Calculated properties

PET-OMat-S (machine-learned potential) gives the (100) surface plane of MgGa₂GeN₄ (I4̄2m) (film thickness 4.6 Å) a surface energy of 2.8 J/m2. HSE06 hybrid DFT gives Ta₃WC₃ (R3m) a density of states within about 0.2 eV of the Fermi level of 0.388 states/eV per atom. DFT (PBEsol) gives Ge₂Si₅ (C2/m) a formation energy of 0.0 eV/atom. DFT (PBEsol) gives Be2Mg4Te3Se2S (Cm) a formation energy of -0.8 eV/atom. DFT (PBEsol) gives BaPdTe (I4₁md) (remark: without LO-TO splitting) a highest zone-center phonon of 168 cm-1. DFT (PBEsol) gives nitrogen replacing sulfur in MnNi₃S₄ (P4̄3m) (substitution level 1/16) a density of states within about 0.4 eV of the Fermi level of 0.590 states/eV per atom. r2SCAN0 predicts that ErAgW₂O₈ (C2/m) (remark: doubtful) has a calculated widest gap near the Fermi level of 5.430 eV. LDA+U gives the (110) surface plane of thortveitite-type cobalt pyrophosphate (film thickness 10.0 Å) (remark: doubtful: it includes the strain energy of another functional's geometry) a surface energy of 0.8 J/m2. HISS predicts that a neutral Cl vacancy in NaSnF2Cl (P21/m) (30-atom cell) has a calculated widest gap near the Fermi level of 2.382 eV, a calculated gap between filled and empty levels of 1.650 eV, a net spin moment of the cell of 1 μB and a largest spin moment on one atom of 0.112 μB. HSE06+D3(BJ) predicts that a sheet of 1T-Ta2CS2 (P-3m1) (1 layer) has a density of states within about 0.2 eV of the Fermi level of 0.211 states/eV per atom. r2SCAN meta-GGA predicts that Pb₄Se₃Te (P4/mmm) has a lattice constant a of 4.442 Å and a lattice constant c of 12.54 Å. HSE06 hybrid DFT predicts that a neutral silver-site vacancy in SrAg₂Te₂ (P3̄m1) (45-atom supercell) has a calculated widest gap near the Fermi level of 1.846 eV and a calculated gap between filled and empty levels of 0.000 eV. DFT (PBEsol) predicts that Y₂ZnAl (Fm3̄m) has a formation energy of -0.4 eV/atom. HSE06 hybrid DFT gives Nb substituting for Fe in L12 Ni3Fe (Pm-3m) (1 in 8) (remark: doubtful: it includes the strain energy of another functional's geometry) a substitution energy of 0.6 eV. HSE06 hybrid DFT gives the (100) surface plane of AgSbS (Pnma) (film thickness 6.2 Å) a calculated band gap of 1.0 eV. DFT (PBEsol) gives the (100) surface of AgSnBi (I4mm) (8.4 Å film) a work function of 4.2 eV. AM05 predicts that Ti₇C₃N₄ (R3̄m) has a density of states within about 0.4 eV of the Fermi level of 0.331 states/eV per atom. r2SCAN meta-GGA predicts that Na3Ca2BiO6 (Fddd) has a volume of 13 Å³/atom. As measured, it has a volume of 13.41 Å³/atom (294 K, diffraction). r2SCAN meta-GGA gives a neutral Ti vacancy (site 2 of 6) in Ti4O (Pmmm) (30-atom cell, Ti-rich) a formation energy of 3.8 eV. HSEsol predicts that the (100) surface plane of Cs₂GeI₄ (I4/mmm) (film thickness 5.8 Å) has an ionization potential of 5.3 eV. r2SCAN meta-GGA gives neutral nickel on the platinum site (site 2 of 4) in TiPt₄Ni₃Si₈ (Pm) (32-atom supercell) a density of states within about 0.4 eV of the Fermi level of 0.390 states/eV per atom. HSE12 predicts that W substituting for Cr in Cu4CrSe4 (I-42m) (1 in 4) has a net spin moment of the cell of 8 μB and a largest spin moment on one atom of 3.276 μB. DFT-LDA gives Pt₄Cu₃Al (C2/m) a density of states within about 0.4 eV of the Fermi level of 0.447 states/eV per atom. r2SCAN meta-GGA gives vanadium replacing tin in Ag₂SnSe₃ (Cm) (substitution level 1/6) a net spin moment of the cell of 1 μB and a largest spin moment on one atom of 1.175 μB.